Calculated properties

Co₃CuAl₂ [P4mm], (001) biaxial strain, ε = -1.5% by GGA-PBEsol => strain component in the direction normal to (001) 2.267 %
HfZn₃ [Pm3̄m] by PET-OMat-S (machine-learned potential) => mean atomic volume 16.5 A^3/atom
Cs₂Ag₂TiTe₄ [C222] by r²SCAN => mean atomic volume 36.5 A^3/atom
MgZrTa [Cmme] by r²SCAN (remark: without LO-TO splitting) => highest optical phonon frequency at Γ 249 cm^-1
WSSe [P-3m1] by DD-r2SCANH => calculated VBM–CBM gap 1.33 eV; vs expt.: WSSe (P3m1): optical gap = 1.9 eV (film, 1 layer, 0 K, photoluminescence)
ZnGeN2 [P63/mmc] by GGA-PBEsol => enthalpy of formation 0.66 eV per atom
LiICl2 [P63/mmc] by GGA-PBEsol => calculated VBM–CBM gap 0.70 eV
TaTi₃Ge₂ [I4mm] by HSE => mean atomic volume 16.0 A^3/atom